First-principles data

- cubic perovskite lead metastannate in Pm-3m: AM05 volume 13.9 Å³/atom; vs experimental value: PbSnO3 (Fd-3m): volume 15.39 Å³/atom (diffraction)
- carbon dioxide in P4_2/mnm: LDA volume 8.1 Å³/atom; vs experimental value: CO2 (Pa-3): volume 14.82 Å³/atom (150 K, diffraction)